Calculations on monoclinic Au10SnBi [C2] with DFT-PBE yield a length of lattice vector a of 10.18 Å, a unit-cell parameter b of 5.210 Å, a lattice parameter c of 9.224 Å, a ρ of 16.40 g/cm^3, an average nearest-neighbor distance of 2.909 Å and a ∠(a, c) of the conventional cell of 108.0 °.
Calculations on monoclinic ZnC2Se2 [Pc] (at 4 GPa) with DFT-PBEsol yield a length of lattice vector a of 4.993 Å, a unit-cell parameter b of 4.372 Å, a lattice parameter c of 6.749 Å, a ρ of 5.775 g/cm^3, an average nearest-neighbor distance of 1.804 Å and a shortest Se nearest-neighbour distance of 1.907 Å.
With DFT (r2SCAN), we obtain for monoclinic TaW3GeSi7 [Cm] (under uniaxial strain of +4.5% in the [010] direction) a length of lattice vector a of 8.509 Å, a unit-cell parameter b of 3.379 Å, a lattice parameter c of 12.42 Å, a ρ of 9.764 g/cm^3, an average nearest-neighbor distance of 2.610 Å and a shortest Si nearest-neighbour distance of 2.581 Å.
With DFT-PBEsol, we obtain for cubic ErNi4Au [F-43m] a length of lattice vector a of 6.847 Å, a ρ of 12.40 g/cm^3 and an average nearest-neighbor distance of 2.554 Å. When it is measured, a = 7.011 Å (MgSnCu4 type, X-ray diffraction).
With DFT-PBEsol, we obtain for a sheet of PtSe2 a length of lattice vector a of 3.696 Å, an average nearest-neighbor distance of 2.497 Å, a geometric thickness (center to center of the outermost atoms) of 2.594 Å, a shortest Pt nearest-neighbour distance of 2.497 Å and a maximum first-shell Pt–neighbour separation r_max of 2.497 Å.
Calculations on monoclinic MoReS4 [Pm] (under uniaxial strain of -1% in the [100] direction) with r2SCAN+D3(BJ) yield a length of lattice vector a of 5.468 Å, a unit-cell parameter b of 3.158 Å, a lattice parameter c of 6.393 Å, a ρ of 6.441 g/cm^3, an average nearest-neighbor distance of 2.379 Å and a shortest S nearest-neighbour distance of 2.358 Å.
With rVV10, we obtain for rhombohedral GeCr2SiTe6 [R3] a length of lattice vector a of 6.939 Å, a lattice parameter c of 20.66 Å, a ρ of 5.611 g/cm^3, an average nearest-neighbor distance of 2.597 Å, a shortest Ge nearest-neighbour distance of 2.369 Å and a maximum first-shell Ge–neighbour separation r_max of 2.654 Å.
Calculations on Zn2SSe [P3m1] with DFT-PBEsol yield a length of lattice vector a of 3.886 Å, a lattice parameter c of 19.08 Å, a ρ of 4.826 g/cm^3, an average nearest-neighbor distance of 2.358 Å, a shortest S nearest-neighbour distance of 2.317 Å and a maximum first-shell S–neighbour separation r_max of 2.358 Å.
Calculations on B1 PbS with DFT-PBE yield a length of lattice vector a of 6.009 Å, a ρ of 7.324 g/cm^3 and an average nearest-neighbor distance of 3.005 Å. As measured, it has a = 5.908 Å (rock salt, 1.2 K, neutron powder diffraction) and a density of 7.6 g/cm³ (galena).
Calculations on rock-salt GdN with DFT-PBEsol yield a length of lattice vector a of 4.925 Å, a ρ of 9.524 g/cm^3, an average nearest-neighbor distance of 2.462 Å, a shortest N nearest-neighbour distance of 2.462 Å and a maximum first-shell N–neighbour separation r_max of 2.462 Å. As measured, it has a = 4.986 Å (NaCl type) and a density of 9.1 g/cm³ (cubic, 298 K).
With DFT-PBEsol, we obtain for orthorhombic ordered Mg0.75Zn0.25O [Pmm2] ((010) in-plane biaxial strain of -0.75%) a length of lattice vector a of 3.465 Å, a unit-cell parameter b of 4.255 Å, a lattice parameter c of 5.979 Å, a ρ of 3.810 g/cm^3, an average nearest-neighbor distance of 1.992 Å and a shortest O nearest-neighbour distance of 1.985 Å.
Calculations on trigonal LiCrAsI [P3m1] with DFT-PBE yield a length of lattice vector a of 3.828 Å, a lattice parameter c of 6.883 Å, a ρ of 4.957 g/cm^3 and an average nearest-neighbor distance of 2.677 Å.